Calculated properties

Within DFT-r2SCAN, Na5AlO4 [Pmmn] is found to have a V/N of 14 Å^3/atom. Experiment gives Na5AlO4 (Pbca) a volume of 13.29 Å³/atom (diffraction).
Within DFT-r2SCAN, As3 Co4 Sb1 [No. 6] is found to have a volume dependence of the magnetic moment, ∂ln m/∂ln V of 13.1 and a bulk modulus of 111 GPa.
RbGaCr2O8 [C2/m] was studied in DFT-r2SCAN, where its elastic stiffness constant C44 equals 19.8 GPa, its elastic stiffness constant C55 equals 13.4 GPa, its elastic stiffness constant C66 equals 23.7 GPa, its elastic stiffness constant C15 equals -10.0 GPa, its elastic stiffness constant C25 equals -2.1 GPa and its elastic stiffness constant C35 equals -3.5 GPa.
Pd2 S4 U1 [No. 88] was studied in DFT-HSE06, where its calculated min. direct gap equals 1.57 eV.
Mn7 N2 Sn1 [No. 123] was studied in DFT-r2SCAN, where its total magnetic moment per atom equals 0.3 μ_B/atom.
Within DFT-r2SCAN, YRuAl3 [Pm-3m] is found to have a real relative permittivity (n² − k²) at 633 nm of 3.8 and an imaginary dielectric function ε_2(633 nm) of 18.
As4 La2 Ni3 Zn1 [No. 115] was studied in DFT-r2SCAN, where its electronic density of states at the Fermi level N(E_F) equals 0.40 per eV per atom.
Within r²SCAN+U, Li1 Ni2 O10 P3 [No. 11] is found to have a total magnetic moment per atom of 0.0 μ_B/atom.